Computed values

In the lab, unstrained SrO (Fm-3m) shows a highest zone-centre phonon of 224 cm⁻¹. We ran GGA-PBEsol on rock-salt SrO (space group Fm-3m, no. 225) (-2.4% [111] uniaxial strain, lateral dimensions fixed) (remark: without LO-TO splitting) and found that its top zone-centre optical mode is 222 cm⁻¹.